DFT results

Task: estimate the hybrid DFT (HSE06) result for antiperovskite lithium oxide chloride.
Answer: calculated least direct gap 6.43 eV

Q: What does hybrid DFT (HSE06) give for orthorhombic calcium metastannate?
A: The calculated least direct gap is 4.29 eV.

Task: estimate the hybrid DFT (HSE06) result for rhombohedral ordered Ga₀.₅Al₀.₅Sb in R3m.
Answer: calculated least direct gap 0.99 eV

Task: estimate the hybrid DFT (HSE06) result for defect chalcopyrite HgGa2Te4 in I-4.
Answer: calculated least direct gap 1.53 eV

Task: estimate the hybrid DFT (HSE06) result for ZrAsH in P-6m2.
Answer: calculated least direct gap 0.11 eV

Q: What does hybrid DFT (HSE06) give for wurtz-stannite CdAg₂GeS₄?
A: The calculated least direct gap is 1.76 eV and the calculated band gap with spin-orbit coupling is 1.75 eV.
As measured, CdAg2GeS4 (Pna21) has a band gap of 2.32 eV (UV/vis/NIR diffuse reflectance).

Q: What does hybrid DFT (HSE06) give for orthorhombic ordered GeSe₀.₇₅S₀.₂₅ in Pmn2₁?
A: The calculated least direct gap is 0.96 eV.

Task: estimate the hybrid DFT (HSE06) result for chalcopyrite CdSnAs2 in I-42d.
Answer: calculated least direct gap 0.27 eV
Measurements on it find a band gap of 0.26 eV (chalcopyrite, 298 K).

Q: What does HSE06+D3 give for ThOSe in P4/nmm?
A: The calculated least direct gap is 1.39 eV, the calculated band gap with spin-orbit coupling is 1.13 eV, the density is 9.88 g/cm³ and the energy above competing phases is -116 meV/atom.
In experiments on ThOSe (P4/nmm), the band gap is 1.65 eV (single crystal, single-crystal optical absorption) and the density is 9.49 g/cm³ (PbFCl type, X-ray density, X-ray diffraction).

Task: estimate the hybrid DFT (HSE06) result for KLaS2 in R-3m.
Answer: calculated least direct gap 3.78 eV

Q: What does hybrid DFT (HSE06) give for monoclinic Nb₂Mg₃O₈ in C2/m?
A: The calculated least direct gap is 4.32 eV.

Q: What does hybrid DFT (HSE06) give for rhombohedral InSbTe₃ in R3m?
A: The calculated least direct gap is 0.69 eV.